Ga2Al4P5As (Cm) by r²SCAN+D3(BJ) → calculated band gap 1.78 eV
MoCl6 (P-31m), at 2 GPa by evGW0@r²SCAN → calculated band gap 2.38 eV
PtNi7Ge4 (P-3m1) by HSE06 hybrid DFT → calculated band gap 0.00 eV
TiSe2 (No. 160) by r2SCAN meta-GGA → calculated band gap 0.00 eV; vs experiment: TiSe2 (1T, normal state (1x1x1), P-3m1): band gap 0.08 eV (300 K, ARPES)
Hf4Ti2SiGe3 (No. 38), +1.2% [100] uniaxial strain by HSE06 hybrid DFT → calculated band gap 0.00 eV
ordered SnSe0.75Te0.25, 2D sheet by GW (G₀W₀@r²SCAN) → calculated band gap 1.98 eV
BiAsSe3 (P21/m) by HSE06 hybrid DFT → calculated band gap 0.96 eV
Ca2B2SiO7 (P-421m), -2% uniaxial strain along [100] by evGW@r²SCAN → calculated band gap 9.42 eV
Ta6FeP2 (No. 189) by HSE06 hybrid DFT → calculated band gap 0.00 eV
Ca3Fe2PbO9 (No. 164), using the Ba3Fe2PbO9 cell parameters by DFT (PBEsol) → calculated band gap 0.00 eV
V2Co3 (Cmcm) by AM05 → calculated band gap 0.00 eV
Ca2MgPt4Ge3 (No. 115) by HSE06 hybrid DFT → calculated band gap 0.00 eV
MoOs3 (No. 59) by HSE12s+SOC → calculated band gap 0.00 eV
MgTi2O4 (Cmcm) by r2SCAN meta-GGA → calculated band gap 0.00 eV
Rb4HfSe4 (No. 121) by GLLB-SC → calculated band gap 5.38 eV
Rb2AuI3Br2 (No. 2) by DFT (PBEsol) → calculated band gap 0.29 eV
YGe3O6H3 (R3m) by B3LYP → calculated band gap 3.67 eV
ordered Rb0.5K0.5P3 (No. 97) by DFT-LDA → calculated band gap 1.20 eV
BaBi2HfO6 (R3) by HSE06 hybrid DFT → calculated band gap 4.08 eV
TiZnSn (No. 194) by LDA (VWN) → calculated band gap 0.00 eV
Sn2CdBr6 (No. 162) by HSEsol → calculated band gap 2.89 eV
Sr2LaFe3O9 (P-3m1), +1% biaxial strain in the (0001) plane by HSE06 hybrid DFT → calculated band gap 0.00 eV
PdNb2Te6 (No. 12), -4.5% [010] uniaxial strain by rVV10 → calculated band gap 0.00 eV
CrB-type MnB, +1% equibiaxial strain in (001) by PBEsol+DMFT → calculated band gap 0.00 eV; vs experiment: unstrained MnB (Pnma): band gap 0 eV (a metal, no gap)